{"compound": "wurtzite CoO", "space_group": "P63mc", "expt.": "CoO (Fm-3m): volume = 9.68 Å³/atom (diffraction)", "method": "r2SCAN+U", "mean atomic volume [Å³ per atom]": 12}